compound & space group & system & functional & remark & result & measured \\
\hline
PtI2Br & C2/c, No. 15 & +2% biaxial strain in the (001) plane & r2SCAN & - & computed min. direct gap 0.343 eV & - \\
Sn5S2Se2Te & R3m, No. 160 & - & PBEsol & - & lattice parameter a 4.201 angstrom; lattice constant c 51.21 angstrom; ρ_calc 6.004 g/cm³; mean nearest-neighbour (NN) spacing 2.941 angstrom; minimum distance from Sn to its nearest neighbors 2.887 angstrom; maximum first-shell Sn–neighbour separation r_max 3.117 angstrom & - \\
wurtzite CdO & - & +2% uniaxial strain along [11-20] & AM05 & without LO-TO splitting & maximum zone-center phonon frequency (no LO-TO splitting) 423 1/cm & unstrained CdO (rocksalt, Fm-3m): highest zone-centre phonon = 262 cm⁻¹ (infrared measurements) \\
rock-salt TlCl & - & +1% biaxial strain in the (110) plane & AM05 & - & V/N 33.6 Å^3/atom & unstrained TlCl (Pm-3m): volume = 29.68 Å³/atom (diffraction) \\
UPdSb2 & P4/nmm & - & HSE12s & - & computed energy gap 0.00 eV & - \\
Fe4ZrSrGe4 & C2/m, No. 12 & spins ferromagnetic & LDA & - & DOS near E_F (about ±0.2 eV) 0.723 states/eV per atom; spin polarisation in the vicinity of the Fermi level -4.66 %; maximum local spin moment 1.757 Bohr magnetons & - \\
CoRu9 & P-6m2, No. 187 & - & PBEsol & - & V/N 13.1 Å^3/atom & - \\
fluorite-type PtSn2 & Fm-3m & - & HISS+SOC & - & V/N 22.1 Å^3/atom & volume = 22.25 Å³/atom (diffraction) \\
MnRaTeO6 & P312, No. 149 & at 6 GPa & PBEsol & - & V/N 14.2 Å^3/atom & - \\
CdZnNa2As2 & P-4m2, No. 115 & - & M11-L & - & computed min. direct gap 0.836 eV & - \\
VZrN2 & P3m1, No. 156 & +2% biaxial strain in the (0001) plane, other dimensions held & r2SCAN & - & mean nearest-neighbour (NN) spacing 2.188 angstrom; minimum distance from Zr to its nearest neighbors 2.239 angstrom; maximum first-shell Zr–neighbour separation r_max 2.297 angstrom & - \\
Y5HfN6 & C2/m & at 15 GPa & optB86b-vdW & - & DOS near E_F (about ±0.4 eV) 0.117 states/eV per atom & - \\
InCoTiTa & P4mm, No. 99 & - & LDA & doubtful & V/N 15.4 Å^3/atom & - \\
Ti5Pt3Ni2Ge5 & C2 & at 15 GPa & evGW@r2SCAN & - & computed energy gap 1.05 eV & - \\
double perovskite WCdBa2O6 & - & at 12 GPa & LDA & - & V/N 13.0 Å^3/atom & - \\
SbOBr & P4/nmm, No. 129 & - & rev-vdW-DF2 & - & V/N 20.0 Å^3/atom & - \\
Cd4HgS4Te & Cm & +1.6% biaxial strain in the (001) plane & HSE06 & - & V/N 27.7 Å^3/atom & - \\
Al3Ga2AsSb4 & Cm, No. 8 & - & HSE06 & - & E_form -0.31 eV per atom & - \\
InKO2 & R-3m, No. 166 & - & SevenNet-l3i5 (machine-learned potential) & doubtful: the cell is unstable against strain in DFT & C11 140.2 GPa; C12 57.94 GPa; C13 25.12 GPa; C33 219.1 GPa; C44 -33.11 GPa & - \\
AuPt2 & Fd-3m, No. 227 & on the lattice of Pt2Cu & LDA & - & DOS near E_F (about ±0.2 eV) 0.502 states/eV per atom & - \\
rutile-type ZrO2 & - & - & PBEsol & - & energy relative to the P3121 phase -304.4 meV per atom & - \\
FeRuSr2O6 & C2/m, No. 12 & - & PBEsol & - & magnetization M 0.57 μ_B/atom & - \\
SnAg4SiS2Te4 & Cm, No. 8 & +3.6% uniaxial strain along [010] & HSE06 & - & maximum first-shell Si–neighbour separation r_max 2.488 angstrom; average transverse strain -1.280 % & - \\
Zn5Te2SSe2 & P1, No. 1 & P1 order with 61% unlike pairs & r2SCAN & - & E_form -0.74 eV per atom & - \\